Simulation summary

At the r2SCAN level, A15 AlMo₃ shows an a of 4.950 Å, a theoretical density of 8.619 g/cm³, an average nearest-neighbour interatomic distance of 2.548 Å, a shortest Mo–neighbor distance in the first coordination shell of 2.475 Å and a largest Mo–ligand distance in the first coordination shell of 3.031 Å. As measured, it has a = 4.95 Å (A15) and a density of 8.619 g/cm³ (X-ray). At the HSE06 level, SnNiCu (P-62m, No. 189) shows an E_form of -0.01 eV atom⁻¹. According to HSE06, Pt₃Fe₈Mn (Pmmm, No. 47) (remark: not the ground state; doubtful: it relaxed to a cell whose proportions differ from the given one's by over 8%) has an average volume per atom of 13.9 Å^3/atom. According to EAM (force field), Ni₇Ti₂ (Fmmm, No. 69) has an average volume per atom of 12.3 Å^3/atom. At the PET-OMat-S (machine-learned potential) level, Al₃In₄NP₆ (R3m, No. 160) shows an average volume per atom of 22.4 Å^3/atom. According to MACE-MPA-0 (machine-learned potential), ZnPbSe₂ (P4/mmm, No. 123) has an average volume per atom of 25.0 Å^3/atom. At the rVV10 level, Ru₃V₅ (P4/mmm, No. 123) (+1.5% (001) biaxial strain) shows an average volume per atom of 13.9 Å^3/atom. According to HSE06+BSE, BS (Fmm2, No. 42) has a median optical excitation energy of 6.889 eV. At the PET-OMat-S (machine-learned potential) level, In₇P₂As₃Sb₂ (R3m, No. 160) (+1% [0001] uniaxial strain) shows an average volume per atom of 30.8 Å^3/atom. According to rSCAN, Sn2GePb5 (Amm2) has an electronic density of states near the Fermi level (within about 0.2 eV) of 0.182 states/eV per atom. According to GAM, Au2CdGeTe4 (I-42m) has an E_form of -0.12 eV atom⁻¹. At the LDA level, SnHg₃Se₂Br₆ (C2/m, No. 12) shows a hole effective mass (harmonic mean over directions) of 0.944 m_0. According to PET-OMat-S (machine-learned potential), HgMg₂S₂Te (I-4m2, No. 119) has an incompressibility of 46 GPa. At the PET-OMat-S (machine-learned potential) level, Ni₅PdCo (Imm2, No. 44) shows a lowest zone-centre optic mode frequency (negative when imaginary) of 85.69 cm-1. At the PET-OMAD-S (machine-learned potential) level, LiNiO6I (P312) shows an average volume per atom of 11.2 Å^3/atom. At the PBEsol level, NaScSn2O6 (R3) shows an E_form of -2.21 eV atom⁻¹. At the r2SCAN level, SnCd₂Pb₂S₅ (I4mm, No. 107) (+0.5% (110) biaxial strain) shows an E_strained − E_unstrained of 0.306 meV per atom and a mean in-plane stress (negative in compression) of 0.548 GPa. According to r2SCAN, Sn₄AgAuPd₂ (P-3m1, No. 164) has an average volume per atom of 21.4 Å^3/atom. According to SevenNet-0 (machine-learned potential), PtSrF₆ (Fm-3m, No. 225) (+3% (001) biaxial strain) has an E_strained − E_unstrained of 14.25 meV per atom and a mean in-plane stress (negative in compression) of 3.112 GPa. At the PBEsol level, ZnPtCoO₄ (Imma, No. 74) shows an average volume per atom of 10.9 Å^3/atom. According to PBEsol, β-FeB has an electronic density of states near the Fermi level (within about 0.2 eV) of 0.792 states/eV per atom, a spin polarization near the Fermi level of -76.70 %, a Voigt–Reuss–Hill shear modulus of 146.1 GPa, an aggregate Young's modulus Y (VRH) of 380.0 GPa, a maximum local spin moment of 1.165 μB and a ν_H of 0.300. Experimentally, FeB (Pnma) has a Young's modulus of 343 GPa (298 K), an ordered moment of 1.1 μB (for Fe, 4 K, magnetisation) and a Poisson's ratio of 0.15. At the BLYP level, MgTe (F-43m, No. 216) shows a calculated energy band gap of 2.31 eV. As measured, MgTe (F-43m) has a band gap of 3.6 eV. According to r2SCAN, NiCo₅Te₈ (F-43m, No. 216) has an E_form of -0.15 eV atom⁻¹. At the PBEsol level, KGeP (R3m) shows a lowest zone-centre optic mode frequency (negative when imaginary) of 96.62 cm-1. According to HSE06+D3, AlIn3Br12 (C2) (+0.8% biaxial strain in the (100) plane) has a calculated energy band gap of 3.87 eV. At the PET-OMat-S (machine-learned potential) level, AuCu₂Y₃ (P4/mmm, No. 123) shows a Voigt–Reuss–Hill shear modulus of 30.45 GPa, an aggregate Young's modulus Y (VRH) of 80.20 GPa, an elastic constant C11 of 105.5 GPa, an elastic constant C12 of 54.72 GPa, an elastic constant C13 of 57.14 GPa and an elastic constant C33 of 108.7 GPa. At the PBEsol level, Ni₂WSi₃ (Pmc2₁, No. 26) (-0.75% (100) biaxial strain) shows an electronic density of states near the Fermi level (within about 0.4 eV) of 0.236 states/eV per atom, an E_strained − E_unstrained of 1.278 meV per atom and a mean in-plane stress (negative in compression) of -2.195 GPa. According to rev-vdW-DF2, AsOFCl₂ (P2₁/c, No. 14) (under an applied pressure of 1 GPa) (remark: doubtful) has a hole effective mass (harmonic mean over directions) of 5.205 m_0. At the HSE06 level, CdBa₂F₆ (I4/mmm, No. 139) shows an average volume per atom of 17.1 Å^3/atom. At the LDA level, GeBi₄STe₆ (P-3m1, No. 164) shows a calculated energy band gap of 0.39 eV. At the MS-B86bl level, D8m W₅Si₃ (+1.6% (110) biaxial strain) shows an electronic density of states near the Fermi level (within about 0.4 eV) of 0.591 states/eV per atom. At the PET-OMat-S (machine-learned potential) level, Ni₂RhIrMo₄ (P4/mmm, No. 123) shows an incompressibility of 254 GPa.